Calculated properties

According to PBE, GeWO₅ (Pmma) (+1% strain applied along the [100] axis) has a maximum first-shell Ge–neighbour separation r_max of 1.997 Å and a mean transverse strain ε_trans of -0.291 %. At the PET-OMat-S (machine-learned potential) level, sulvanite-type Cu₃TaTe₄ shows a volume per atom of 27.1 Å^3/atom. According to PBE, ordered Mg₁.₅Zn₁.₅As₂ (P-42m) (lattice parameters set to Cd₃Zn₃As₄ values) has a theoretical VBM–CBM gap of 0.00 eV. According to PET-OMat-S+D3(BJ) (machine-learned potential), SiSe2 (P3121) (+0.5% biaxial strain in the (0001) plane) has a volume per atom of 24.7 Å^3/atom. When unstrained SiSe2 (Ibam) is measured, the volume is 28.25 Å³/atom (diffraction). According to PBE, CsO (Immm) (under 4 GPa pressure) has a min. optical phonon freq. at Γ (imag. as negative) of 77.91 1/cm. At the SCAN level, cubic LaAlO₃ (+2% axial strain along [110] at fixed cross-section) shows an electron band mass of 0.55 m0. According to GFN1-xTB (tight binding), TiS₂ (P-3m1) ((0001) biaxial strain, ε = +3%) (remark: doubtful: it relaxed to a cell whose proportions differ from the given one's by over 8%) has a min. optical phonon freq. at Γ (imag. as negative) of 206.5 1/cm. At the PBE level, ScFe₃Mn₃Sn₆ (P6mm) (+1.5% (0001) biaxial strain, out-of-plane dimension fixed) shows a spin polarisation in the vicinity of the Fermi level of -27.48 %, a largest local magnetic moment (spin contribution) of 2.585 μ_B, a strain energy per atom of 5.081 meV atom⁻¹ and a ⟨σ∥⟩ (tension positive) of 3.519 GPa.